Calculated properties

At the hybrid DFT (HSE06) level, Fr2MnI6 (space group Fm-3m) shows a magnetic moment per atom of 0.33 μB/atom.
According to DFT-LDA, AgInSn₂ (space group P4/mmm) has a mean density of states in a window of roughly ±0.2 eV centred on EF of 0.383 states/eV per atom and a ⟨vF⟩ of 9.729 10⁵ m/s.
According to PET-OMAD-S+D3(BJ) (machine-learned potential), ordered Ga₀.₈Al₀.₂As₀.₆Sb₀.₄ (space group R3m) (-1.2% biaxial strain in the (10-10) plane) (remark: without LO-TO splitting) has a highest optical phonon frequency at Γ of 373 cm^-1.
As measured, GaTeCl (Pnnm) has a volume of 28.80 Å³/atom (diffraction). At the PET-OMat-S+D3(BJ) (machine-learned potential) level, GaTeCl (space group P2₁/m) shows a volume of 29.1 A^3/atom.